Calculations on Nb3Ir4Ga [P4/mmm] with DFT (r2SCAN) yield a volume of 15.3 Å³ per atom.
Calculations on Y8SiTe3S3 [R-3m] with r²SCAN+rVV10 yield a volume of 26.1 Å³ per atom.
With DFT (r2SCAN), we obtain for Na2Ta3S8 [C2/m] a volume of 22.6 Å³ per atom.
Calculations on Na4CeNp3N8 [R-3m] with DFT (r2SCAN) yield a volume of 14.9 Å³ per atom.
Calculations on La2O3 [R-3c] with DFT (r2SCAN) yield a volume of 17.6 Å³ per atom. Experimentally, La2O3 (Ia-3) has a volume of 18.62 Å³/atom (diffraction).
Calculations on V2OF5 [P1] with r²SCAN+U yield a volume of 12.5 Å³ per atom.
Calculations on La6AgN3 [P21/m] with r²SCAN+rVV10 yield a volume of 25.2 Å³ per atom.
Calculations on La4Ir3Ga [Pmm2] with DFT (r2SCAN) yield a volume of 24.9 Å³ per atom.
With DFT (r2SCAN), we obtain for VMnAs2 [Pnnm] a volume of 17.0 Å³ per atom.
Calculations on ThMgZn4 [P6/mmm] with DFT (r2SCAN) yield a volume of 19.0 Å³ per atom.
Calculations on HfTi2Zn [P4/mmm] with DFT (r2SCAN) yield a volume of 17.5 Å³ per atom.
With DFT (r2SCAN), we obtain for Ta3V8Al [R3m] a volume of 14.8 Å³ per atom.